{"formula": "delta-SnCsI3", "experimental value": "a = 10.35, b = 4.763, c = 17.684 Å (300 K, diffraction, on the paper's own axes)", "xc": "PBE0", "lattice parameter along the a axis [Å]": 10.758, "lattice parameter b [Å]": 4.786, "cell parameter along the c axis [Å]": 17.947}
{"formula": "Ba4Ge3S9Cl2", "sg": "P63", "experimental value": "a = 9.82, c = 12.054 Å (293 K, diffraction)", "xc": "r2SCAN+D3", "lattice parameter along the a axis [Å]": 9.800, "cell parameter along the c axis [Å]": 12.067}
{"formula": "platinum arsenide (PtAs2)", "sg": "Pa-3", "experimental value": "a = 5.968 Å (pyrite, 298 K, X-ray diffraction)", "xc": "revPBE+D3", "lattice parameter along the a axis [Å]": 5.957}
{"formula": "GdNO5H2", "sg": "P21", "xc": "LDA", "lattice parameter along the a axis [Å]": 6.141, "lattice parameter b [Å]": 3.656, "cell parameter along the c axis [Å]": 7.466, "∠(a, c) [deg]": 97.12}
{"formula": "barite-type PbSO4", "experimental value": "a = 8.48 Å (synchrotron powder XRD, on the paper's own axes)", "xc": "rev-vdW-DF2", "lattice parameter along the a axis [Å]": 8.464, "lattice parameter b [Å]": 5.426, "cell parameter along the c axis [Å]": 6.988}
{"formula": "NiCO3", "sg": "R-3c", "experimental value": "a = 4.598, c = 14.723 Å (calcite type, 299 K, X-ray diffraction)", "xc": "RPBE", "lattice parameter along the a axis [Å]": 4.688, "cell parameter along the c axis [Å]": 15.249}
{"formula": "calcium copper oxide (Ca2CuO3)", "sg": "Immm", "experimental value": "a = 3.259, b = 3.779, c = 12.239 Å (diffraction, on the paper's own axes)", "xc": "r2SCAN+U", "lattice parameter along the a axis [Å]": 3.242, "lattice parameter b [Å]": 3.776, "cell parameter along the c axis [Å]": 12.183}
{"formula": "K2Si4O9", "sg": "P63/m", "experimental value": "a = 6.612, c = 9.51 Å (diffraction)", "xc": "LAK", "lattice parameter along the a axis [Å]": 6.614, "cell parameter along the c axis [Å]": 9.527}